Calculated properties

SevenNet-l3i5 (machine-learned potential) run on Cl₅Li₂Lu (I4/m) finished: volume = 24 Å³ per atom
SCAN run on AlGa₂N₄Sb (P4̄2m) finished: density of states within about 0.2 eV of the Fermi level = 0.214 states/eV per atom
AM05 run on Al₂C₄Mo₃Ti₃ (P3̄m1) finished: calculated band gap = 0.0 eV
PBE run on CCrMo₃N₃ (Pm) finished: density of states within about 0.2 eV of the Fermi level = 0.560 states/eV per atom
PBEsol run on O₃Sc₂ (R3̄) finished: density = 3.775 g/cm³, mean distance to the nearest neighbour = 2.051 Å, lattice constant a = 5.360 Å, lattice constant c = 14.63 Å, mean distance from the Sc site to its 6 nearest neighbours = 2.121 Å [lab value: O3Sc2 (Ia-3): density 3.864 g/cm³ (powder, given as specific gravity)]
MACE-MPA-0 (machine-learned potential) run on Sn5Ge3C4 (P3m1) finished: lowest optical phonon at the zone centre (negative if imaginary) = 15.26 cm⁻¹
PBEsol run on PdPtSi₂ (P2₁/m), uniaxially strained by -1.5% along [010], zero transverse strain finished: energy relative to the unstrained cell = 2.606 meV/atom, uniaxial stress, positive in tension = -3.632 GPa
PBEsol+D3(BJ) run on GeN₄Si₂ (Cc), ε_biax = -2% in the (001) plane finished: mean electron mass = 1.30 electron masses
PBEsol run on GeNiPtSi (P2₁), ε_biax = +1% in the (100) plane finished: lattice constant a = 4.859 Å, lattice constant b = 4.590 Å, lattice constant c = 5.070 Å, density = 10.58 g/cm³, mean distance to the nearest neighbour = 2.404 Å, shortest distance from Ge to its first shell of neighbours = 2.466 Å
PBE run on LaPdInO4 (I4mm), at 4 GPa finished: volume = 13 Å³ per atom
WC run on Ni₂PtSi₄Ti (Pm), 15 GPa (remark: doubtful: the average over energy may be far from the value at the Fermi level itself, and can even change the other way) finished: density of states within about 0.2 eV of the Fermi level = 0.508 states/eV per atom
PBEsol run on zinc-blende GaN (F-43m) finished: Poisson's ratio (Hill average) = 0.261, Vickers hardness (empirical estimate) = 16.14 GPa, longitudinal speed of sound in a polycrystal = 7.355 km/s, transverse speed of sound in a polycrystal = 4.180 km/s, elastic Debye temperature = 615.4 K [lab value: Knoop hardness 1830 kgf/mm² (zincblende); GaN (P63mc): Poisson's ratio 0.183 (298 K), longitudinal speed of sound 7.8 km/s (from the single-crystal elastic constants), transverse speed of sound 4.444 km/s (single crystal, average of measured single-crystal elastic constants), Debye temperature 600 K (298 K)]
B3LYP+D3(BJ)-ATM run on Ba2BiTaO6 (R-3) finished: calculated smallest direct gap = 4.061 eV [lab value: Ba2BiTaO6 (R-3): band gap 3.2 eV (film, 40 nm, optical absorption)]
r²SCAN run on trigonal Te (P3121) (remark: doubtful: it relaxed to a cell whose proportions differ from the given one's by over 8%) finished: elastic constant C33 = 60.63 GPa, elastic constant C44 = 24.29 GPa, Poisson's ratio (Hill average) = 0.218, longitudinal speed of sound in a polycrystal = 2.327 km/s, transverse speed of sound in a polycrystal = 1.397 km/s, elastic Debye temperature = 139.3 K [lab value: C33 70.8 GPa (single crystal), C44 32.7 GPa (single crystal), Poisson's ratio 0.33 (hexagonal), longitudinal speed of sound 2610 m/s, transverse speed of sound 1.41 km/s (polycrystal, 98% dense, ultrasonic pulse-echo), Debye temperature 153 K (low temperature limit)]
PBE run on GeO₆SiSn (P2) (remark: doubtful) finished: hole mass (harmonic mean over directions) = 2.784 m_e
Tersoff (force field) run on O₂Si (Cmcm) finished: volume = 20 Å³ per atom [lab value: O2Si (P3221): volume 12.57 Å³/atom (diffraction)]